DFT results

Task: estimate the DFT (r2SCAN) result for trigonal NaAcF4 (P3).
Answer: theoretical density 6.05 g/cc, energy above the lowest-energy combination of other phases 33 meV/atom and E_coh 5.36 eV per atom

Task: estimate the r2SCAN+U result for orthorhombic LiMn15O32 (Fmmm).
Answer: rigidity modulus 104 GPa and tensile modulus 268 GPa

Q: What does DFT-PBE give for monoclinic La2Lu4O9 (C2/m)?
A: The theoretical density is 8.58 g/cc, the energy above the lowest-energy combination of other phases is 61 meV/atom and the E_coh is 6.98 eV per atom.

Task: estimate the hybrid DFT (HSE06) result for rhombohedral ordered W0.5Mo0.5O3 (R3m).
Answer: formation energy per atom -1.98 eV per atom

Task: estimate the r2SCAN+rVV10 result for monoclinic CsSnBSe3 (Cc).
Answer: atomic volume 29.5 Å3/atom

Q: What does DFT (r2SCAN) give for rhombohedral ThNbN2 (R-3m)?
A: The atomic volume is 13.4 Å3/atom.

Q: What does DFT-PBEsol give for orthorhombic K2Pt3S4 (Fddd)?
A: The formation energy per atom is -0.72 eV per atom.

Q: What does hybrid DFT (HSE06) give for trigonal GaGeTe (P-3m1)?
A: The calculated bandgap is 0.97 eV.

Task: estimate the r2SCAN+U result for trigonal BaMnO2 (P3_121).
Answer: total magnetic moment per atom 0.00 μB/atom

Task: estimate the DFT (r2SCAN) result for triclinic Sr2PO3F3 (P1).
Answer: atomic volume 14.0 Å3/atom

Q: What does DFT-PBE give for hexagonal LiMn6Ge4Si2 (P6/mmm)?
A: The theoretical density is 6.35 g/cc, the energy above the lowest-energy combination of other phases is 45 meV/atom, the E_coh is 3.99 eV per atom and the DOS at E_F is 0.62 per eV per atom.

Q: What does r2SCAN+D3 give for monoclinic I (C2/m) (spin polarisation off)?
A: The atomic volume is 42.0 Å3/atom.
As measured, I (Cmce) has a volume of 41.15 Å³/atom (100 K, diffraction).

Q: What does DFT-PBE give for Cs2TiI6 double perovskite?
A: The formation energy per atom is -1.15 eV per atom.

Q: What does r2SCAN+rVV10 give for rhombohedral NaNi2S3 (R-3m)?
A: The atomic volume is 17.7 Å3/atom.

Task: estimate the r2SCAN+rVV10 result for CaIrO3-type Mn2O3.
Answer: formation energy per atom -2.05 eV per atom
Experimentally, Mn2O3 (bixbyite, Ia-3) has a formation enthalpy of -959 kJ/mol (298 K).

Q: What does DFT-PBE give for tetragonal Ta2Si (P4/nmm)?
A: The total magnetic moment per atom is 0.00 μB/atom.

Q: What does r2SCAN+U give for rhombohedral Cd2Ni3F15 (R3)?
A: The formation energy per atom is -1.88 eV per atom.

Q: What does DFT (r2SCAN) give for inverse spinel Mg2SnO4 (Imma)?
A: The rigidity modulus is 75 GPa and the tensile modulus is 192 GPa.

Task: estimate the DFT (r2SCAN) result for V6CoRh (Pm-3).
Answer: atomic volume 12.9 Å3/atom

Q: What does DFT (r2SCAN) give for orthorhombic Ca3InP3 (Pnma)?
A: The atomic volume is 24.1 Å3/atom.

Q: What does r2SCAN+U give for monoclinic TlFeCr2O8 (C2/m)?
A: The theoretical density is 4.38 g/cc and the energy above the lowest-energy combination of other phases is -20 meV/atom.

Task: estimate the r2SCAN+U result for tetragonal MnFeOF3 (P-42_1m).
Answer: site magnetic moment (max.) 4.23 μ_B, magnetization 0.00 T and FM stabilisation energy against the most favourable competing order -119.1 meV per magnetic atom

Q: What does DFT-PBE give for orthorhombic RbNaPtP2 (Cmcm)?
A: The theoretical density is 4.88 g/cc, the energy above the lowest-energy combination of other phases is -20 meV/atom and the E_coh is 3.41 eV per atom.

Q: What does DFT (r2SCAN) give for rhombohedral Hf3Rh4 (R-3)?
A: The atomic volume is 16.6 Å3/atom.